Crystal, Space group, System, Method, Remark, Result, measured
IrTaCa, "P4/nmm, no. 129", -, PBEsol, -, basal-plane resistivity scaling figure of merit (ρ0λ) 11.02 10⁻¹⁶ Ω m²; (ρλ)_c 66.14 10⁻¹⁶ Ω m²; polycrystalline Poisson's ratio ν (Hill average) 0.314; longitudinal sound velocity vl (polycrystalline) 3.743 km/s; vt (polycrystal) 1.950 km/s; Debye temperature from elastic wave velocities 228.5 K, -
rock-salt InN, Fm-3m, +3% uniaxial strain along [110], HSE06, -, "calculated lowest direct band-gap energy E_dir 1.564 eV; energy difference ΔE with respect to the unstrained lattice 9.482 meV atom⁻¹; uniaxial stress (+ tensile, − compressive) 7.897 GPa", unstrained InN (P63mc): band gap 0.7 eV (photoluminescence)
InZnMg, "F4̄3m, no. 216", -, PET-OMat-S (machine-learned potential), -, G_Hill 20.95 GPa; Hill-averaged Young's modulus 54.32 GPa; elastic tensor component C11 68.36 GPa; elastic tensor component C12 32.61 GPa; elastic tensor component C44 23.28 GPa; polycrystalline Poisson's ratio ν (Hill average) 0.297, -
Al₇P₂As₄Sb, "R3m, no. 160", -, PBEsol, without LO-TO splitting, highest optical phonon frequency at Γ 441 cm-1, -
galena (PbS), "Fm3̄m, no. 225", sheared by +3% between the [110] and [001] axes, LDA, -, lowest zone-center optical phonon frequency (negative if imaginary) 68.51 cm-1, -
CsB2NbO6, R-3m, -, PBEsol, -, "lowest zone-center optical phonon frequency (negative if imaginary) 64.17 cm-1; orientationally averaged electronic relative permittivity εr,∞ 3.703; isotropically averaged refractive index n(λ → ∞) 1.924; extraordinary minus ordinary refractive index -0.323", -
Ag₄Rb₂KCsTe₄, "I4mm, no. 107", -, r2SCAN+D4, -, "lowest zone-center optical phonon frequency (negative if imaginary) 32.73 cm-1; orientationally averaged electronic relative permittivity εr,∞ 5.928; isotropically averaged refractive index n(λ → ∞) 2.435", -
Al₂Ba₂O₅, "C2/m, no. 12", -, PBEsol, -, heat of formation -2.91 eV atom⁻¹, -
ZnSe, "P6₄22, no. 181", -, HSE06, -, volume 20.9 Å³/atom, ZnSe (F-43m): volume 22.55 Å³/atom (diffraction)
SnSi6C7, I-4m2, -, PBEsol, -, G_Hill 162.5 GPa; Hill-averaged Young's modulus 386.6 GPa; elastic tensor component C11 463.3 GPa; elastic tensor component C12 28.30 GPa; elastic tensor component C13 132.4 GPa, -
IrRhP2S2, P21, -, MACE-MPA-0 (machine-learned potential), -, vt (polycrystal) 3.725 km/s; Debye temperature from elastic wave velocities 491.9 K, -
AlHf, "Cmcm, no. 63", fixed HfNi cell, r2SCAN, -, DOS within ~0.2 eV of EF 0.475 states/eV per atom; ⟨vF⟩ 5.610 10⁵ m/s, -
NbGaO₄, "Cmcm, no. 63", -, r2SCAN+D3(BJ), -, calculated lowest direct band-gap energy E_dir 4.400 eV, -
ZrGeO4, I41/amd, -1% biaxial strain in the (001) plane, r2SCAN, -, out-of-plane strain normal to (001) 0.697 %, -
PbK₂Se₂, "P3̄m1, no. 164", -, r2SCANh, -, calculated bandgap energy 1.88 eV, -
Al₂Ga₂As₃Sb, "Cmm2, no. 35", -, LDA, -, longitudinal sound velocity vl (polycrystalline) 5.083 km/s; vt (polycrystal) 2.875 km/s; Debye temperature from elastic wave velocities 331.4 K, -
CdNS3, R-3, -, r2SCAN, -, DOS within ~0.4 eV of EF 0.164 states/eV per atom, -
CsLi2P, R-3m, on the lattice of CsLi2As, LDA (VWN), -, calculated bandgap energy 0.50 eV, -
In₂CaSe₄, "Fd3̄m, no. 227", -, r2SCAN+D3(BJ)-ATM, -, volume 28.2 Å³/atom, -
C₂H₃AuClN, "P2₁/m, no. 11", -, DD-r2SCANH, -, calculated lowest direct band-gap energy E_dir 6.123 eV, -
wurtzite BeTe, P63mc, at 1 GPa, r2SCAN, -, lattice parameter a 3.967 Å; cell parameter along the c axis 6.556 Å; volumetric mass density 5.078 g/cm^3; average distance from each atom to its closest neighbor 2.436 Å; shortest Be–neighbor distance in the first coordination shell 2.436 Å; largest Be–ligand distance in the first coordination shell 2.447 Å, BeTe (F-43m) at ambient pressure: density 5.09 g/cm³
Zn₂La₂AsSbO₂, "P4mm, no. 99", +2.4% (001) biaxial strain, GAM, -, calculated lowest direct band-gap energy E_dir 0.222 eV, -
InGeTe2, R-3m, +1% uniaxial strain along [1-100], LDA, -, volume 27.1 Å³/atom, -
Ag5Sn, P-62m, -, PBEsol, without LO-TO splitting, highest optical phonon frequency at Γ 165 cm-1, -